Simulation summary

| formula | symmetry | case | method | remark | result | lab value |
|---|---|---|---|---|---|---|
| Al2SeS | P-6m2 | -1.6% (0001) biaxial strain | PBE+D3(BJ) | - | unit-cell parameter a 3.580 Å; cell parameter along the c axis 16.10 Å; volumetric mass density 3.066 g/cc; average nearest-neighbor distance 2.368 Å; shortest Al–X distance (X in the first shell) 2.322 Å; maximum distance from Al to its first-shell neighbors 2.573 Å | - |
| delafossite copper aluminum oxide | R-3m | -2.4% (0001) biaxial strain | rigid-ion Morse (force field) | - | mean atomic volume 9.4 Å^3/atom | unstrained CuAlO2 (R-3m): volume 10.04 Å³/atom (diffraction) |
| Sn2SeTe | - | freestanding sheet, using the Ge2SeTe cell parameters | rev-vdW-DF2 | doubtful: the cells may differ in a second way, such as a distortion that only some of them made, so their differences needn't come from the stated change | WF 3.76 eV | - |
| WMoSe4 | P-6m2 | +2.4% biaxial strain in the (0001) plane | rev-vdW-DF2 | - | reciprocal of the direction-averaged inverse hole effective mass 0.810 m_e; strain-induced change in total energy 15.45 meV/atom; direction-averaged in-plane stress σip (positive for tension) 4.745 GPa | - |
| Ga4Al2P5Sb | Cm | - | vdW-DF-C09 | - | calculated band gap 0.63 eV | - |
| Hf2CoNi3Si4 | C222 | -2.25% biaxial strain in (100), no Poisson relaxation | DFT (PBE) | - | calculated band gap 0.00 eV | - |
| NbMo2 | P-3m1 | +1.2% (0001) biaxial strain | PET-OMAD-S (machine-learned potential) | - | mean atomic volume 16.1 Å^3/atom | - |
| Cu4OS | P-43m | - | DFT (PBEsol) | - | mean atomic volume 15.5 Å^3/atom | - |
| La4Pb3 | I-43d | - | DFT (PBEsol) | - | mean atomic volume 33.2 Å^3/atom | volume 33.81 Å³/atom (diffraction) |
| γ-GaSe | R3m | - | PBE+D3(BJ) | - | ΔEf -0.56 eV atom⁻¹ | GaSe (phase not stated): formation enthalpy -158.99 kJ/mol (298 K) |
| LaYHf2O7 | Imma | - | DFT (PBE) | doubtful: it includes the strain energy of another functional's geometry | ΔEf -3.50 eV atom⁻¹ | - |
| AgInBi2O7 | I-4m2 | 2.5 GPa | AM05 | - | DOS within ~0.4 eV of EF 0.231 states/eV per atom | - |
| LiLaPbP2 | Pmmm | - | PET-MAD-S 1.6 (machine-learned potential) | - | ΔEf -0.83 eV atom⁻¹ | - |
| SnS2 | - | sheet | DFT (PBEsol) | - | IP 6.03 eV | - |
| In2ScAlN4 | Pm | +3% (100) biaxial strain | DFT (PBEsol) | - | unit-cell parameter a 5.779 Å; unit-cell edge length b 3.486 Å; cell parameter along the c axis 6.110 Å; volumetric mass density 5.165 g/cc; average nearest-neighbor distance 2.020 Å; shortest Al–X distance (X in the first shell) 1.909 Å | - |
| ScHf2Nb | Pmm2 | -3% (001) biaxial strain | MS2 | - | mean atomic volume 20.4 Å^3/atom | - |
| In6N5P | P3m1 | - | MS2 | - | DOS within ~0.4 eV of EF 0.065 states/eV per atom | - |
| Li2Co3SbO8 | R-3m | - | PBE+U | - | maximum local spin moment 0.000 μB | - |
| 1T-SnSe2 | P-3m1 | +1.5% biaxial strain in the (0001) plane | SevenNet-0+D3(BJ) (machine-learned potential) | - | mean atomic volume 25.2 Å^3/atom | unstrained SnSe2 (P-3m1): volume 25.74 Å³/atom (diffraction) |
| tausonite (strontium titanate) | - | - | DFT (PBEsol) | - | effective mass of electrons 0.55 m_e | electron mass 1.5 mₑ (a cyclotron mass, at a low temperature, by quantum oscillations, on electron-doped single crystals) |
| NiCuAl2 | P2/m | - | MACE-MPA-0 (machine-learned potential) | - | ΔEf -0.27 eV atom⁻¹ | - |
| Cu4Sn2SiGeO12 | R3 | - | MACE-MPA-0 (machine-learned potential) | - | bulk modulus 186 GPa | - |
| zirconium molybdate | - | freestanding sheet | DFT (PBEsol) | doubtful | reciprocal of the direction-averaged inverse hole effective mass 5.776 m_e | - |
| K5SnAs3 | P21/c | +1% (001) biaxial strain | DFT (PBEsol) | - | maximum distance from As to its first-shell neighbors 2.728 Å | - |
| GaInN2 | R-3m | - | DFT (LDA) | - | wavenumber of the lowest-lying optical phonon at the Brillouin zone centre (negative if imaginary) 129.2 cm^-1 | - |
| B2 NiTi | - | - | DFT (PBE) | - | ΔEf -0.36 eV atom⁻¹ | formation enthalpy -62.19 kJ/mol (solution calorimetry in liquid Al) |
| IrNiRuSi6 | Imm2 | - | revPBE | - | DOS within ~0.2 eV of EF 0.361 states/eV per atom | - |
| tantalum pentoxide | Cmmm | - | SCAN | doubtful | effective mass of electrons 0.41 m_e | - |
| Ta2S5 | Cmmm | - | DFT (PBEsol) | - | wavenumber of the lowest-lying optical phonon at the Brillouin zone centre (negative if imaginary) -105.7 cm^-1 | - |
| O3-NaVS2 | R-3m | - | r²SCAN+rVV10 | not the ground state; doubtful: so small a gap may close between the k-points | calculated band gap 0.04 eV | - |
| GdPtBi | F-43m | - | DFT (r2SCAN) | - | maximum local spin moment 6.816 μB | ordered moment 7.6 μB (half-Heusler (MgAgAs type), for Gd, 0 K, neutron powder diffraction) |
| C15 MgCu2 | - | 10 GPa | SevenNet-l3i5 (machine-learned potential) | without LO-TO splitting | highest optical phonon frequency at Γ 371 cm^-1 | - |